When Cu6AgZn6(110) (No. 139) is calculated with r2SCAN, the surface energy σ is 1.31 J m-2.

When monoclinic MnSb2S4 is calculated with r²SCAN+rVV10 (remark: without LO-TO splitting), the highest Γ-point phonon frequency is 332 cm-1.

When Na4Sr(CN2)3 (Im-3m) (temperature: 300) is calculated with PET-OMAD, anharmonic (SCPH), static frequency at 300 K, on a structure that the potential relaxed and DFT didn't, the lowest static optical phonon frequency at Γ (SCPH, ML potential, 300 K) is 70 cm-1.

When the (012) surface plane of (NO)(BF4) (No. 19) is calculated with r²SCAN+rVV10, the surface energy σ is 0.30 J m-2.

We ran r2SCAN on LiZr3TaN6 (No. 43) and found that its density is 6.65 g/cm³, its energy above the lowest-energy combination of other phases is 106 meV/atom and its cohesive energy is 6.54 eV atom⁻¹.

We ran r2SCAN on Mg2Pt3O8 (No. 160) and found that its lattice contribution to the thermal conductivity at room temperature, maximized over direction (Boltzmann equation, r2SCAN functional) is 39.11 W/(m·K).

When TlNi3ScHf3Te8 (No. 6) is calculated with r2SCAN, the density is 6.50 g/cm³, the energy above the lowest-energy combination of other phases is 31 meV/atom and the cohesive energy is 4.44 eV atom⁻¹.

We ran r²SCAN, for one domain at 0 K on Li2MgHfNb2W3O18 (No. 143) and found that its magnitude of d_33 along [001] is 8.0 pC/N.

We ran HSE06, with r²SCAN's spin-orbit correction on Bi2ThO4F2 (No. 15) (wavelength: 248, thickness: 2000, diameter: 80, bias: 5, gap: HSE06, bands: semilocal) and found that its calculated photodiode E_g is 3.95 eV.

When InTa(CN2)F4 (No. 119) is calculated with HSE06, the net magnetic moment μ is 0.00 μB per atom.

When Sr2GaIrAsO3 (No. 129) is calculated with r2SCAN, the density is 7.48 g/cm³, the cohesive energy is 5.17 eV atom⁻¹ and the density of states at the Fermi level is 0.157 per eV per atom.

We ran r²SCAN+rVV10 on GaSb and found that its density is 5.58 g/cm³, its energy above the lowest-energy combination of other phases is -204 meV/atom and its cohesive energy is 3.11 eV atom⁻¹. In the lab, GaSb (F-43m) shows a density of 5.619 g/cm³ (sphalerite) and a cohesive energy of 134 kcal/mol.

We ran r²SCAN+D4 on Nb2CSe2(0001) (No. 164) and found that its E_vac − E_F is 5.25 eV.

We ran r2SCAN on La3IrBe3B2 (No. 189) and found that its density is 6.93 g/cm³, its energy above the lowest-energy combination of other phases is 299 meV/atom, its cohesive energy is 4.90 eV atom⁻¹ and its density of states at the Fermi level is 0.51 per eV per atom.

When MgCoGa2 (No. 139) is calculated with r²SCAN+rVV10, the cell volume per atom is 13.8 Å³ per atom.

When K4Pd (No. 63) is calculated with r²SCAN+rVV10, the current spin polarization P (majority minus minority) is 0.00 %, the rms Fermi velocity is 5.97 10⁵ m/s, the lowest intraband plasma frequency over all polarization directions is 2.29 eV, the ρ_0λ is 33.9 10⁻¹⁶ Ω m², the resistivity times electron mean free path along the axis where the product is smallest is 24.1 10⁻¹⁶ Ω m² and the resistivity scaling figure of merit ρ_0 × λ (worst axis) is 56.7 10⁻¹⁶ Ω m².

We ran r2SCAN on CaPb3TeS3 (No. 221) (remark: without spin-orbit coupling) and found that its calculated electronic band gap is 0.59 eV.

When perovskite CdVO3 (Pnma) is calculated with r²SCAN+U, the density is 6.58 g/cm³ and the energy above the lowest-energy combination of other phases is 45 meV/atom.

We ran r2SCAN on Ag2ZnIn7(103) (No. 139) and found that its E_vac − E_F is 3.97 eV.

When Mg3Al2Si6O18 (No. 66) is calculated with r2SCAN, the bulk elastic modulus is 137 GPa.

We ran r²SCAN, Reuss's bound at 300 K on FeSi-type MnSi and found that its r2SCAN-calculated K_Reuss at room temperature is 169.5 GPa. Experimentally, it has a bulk modulus of 164 GPa.

When TaMoNiBe3 (No. 160) (spin-orbit: if heavy) is calculated with Eliashberg theory (on r²SCAN's linear response, with PBEsol's spin-orbit correction), the ξ_clean (r²SCAN, incl. spin-orbit coupling correction, if any) is 2375 nm and the λ⟨ω²⟩ (r2SCAN, with any SOC correction) is 365 meV².

We ran r²SCAN+rVV10 on BaKrF8 (P422) and found that its formation energy from the elements is -1.06 eV atom⁻¹.

We ran r2SCAN on ScGe3Te6 (No. 149) and found that its density is 5.33 g/cm³, its energy above the lowest-energy combination of other phases is 13 meV/atom, its cohesive energy is 3.32 eV atom⁻¹ and its density of states at the Fermi level is 0.41 per eV per atom.